Calculated properties

ZnSiN2 (space group R3m) (+1.5% biaxial strain in the (10-10) plane) was studied in PBEsol, where its strain energy Es equals 4.677 meV per atom and its half-trace of the in-plane stress tensor (compression negative) equals 5.104 GPa.
In the lab, HfC (Fm-3m) shows a shear modulus of 179 GPa (rock salt), a Young's modulus of 428 GPa (nanoindentation), a C11 of 500 GPa, a C12 of 114 GPa (B1 NaCl, 298 K) and a C44 of 180 GPa (B1 NaCl, 298 K). rock-salt hafnium carbide was studied in PBEsol, where its DOS within ~0.2 eV of EF equals 0.144 states/eV per atom, its G_VRH equals 193.4 GPa, its E_Hill equals 463.1 GPa, its elastic tensor component C11 equals 555.3 GPa, its elastic tensor component C12 equals 104.3 GPa and its elastic tensor component C44 equals 174.6 GPa.
Within PBE, the strontium lead zirconium oxide SrPbZr2O6 (space group Pmm2) is found to have a calculated Eg^dir of 3.401 eV.
Within CHGNet 0.3.0 (machine-learned potential), BST50 (space group P4mm) (biaxially strained by +1.5% in the (001) plane) is found to have a strain energy Es of 4.403 meV per atom and a half-trace of the in-plane stress tensor (compression negative) of 3.584 GPa.
Within rev-vdW-DF2, ScInAsI (space group P-6m2) (pressurized to 2 GPa) is found to have a unit cell dimension a of 3.918 Å, a lattice constant c of 17.54 Å, a mass per unit volume of 5.152 g/cc, a mean nearest-neighbour (NN) spacing of 2.734 Å, a d_min(I–first shell) of 3.019 Å and a maximum first-shell I–neighbour separation r_max of 3.019 Å.
Li3Cr2NiO6 (space group C2/m) was studied in PBE+U, where its net spin moment equals 0.6 Bohr magnetons per atom.
Ni8GeSi3 (space group Pm) was studied in PBEsol, where its unit cell dimension a equals 4.951 Å, its b lattice parameter equals 3.722 Å, its lattice constant c equals 7.050 Å, its mass per unit volume equals 8.007 g/cc, its mean nearest-neighbour (NN) spacing equals 2.309 Å and its conventional unit cell angle β equals 90.25 °.
MoWTe4 (space group C2/m) was studied in rev-vdW-DF2 (remark: doubtful), where its harmonic mean of the directional hole effective masses equals 1.510 m0.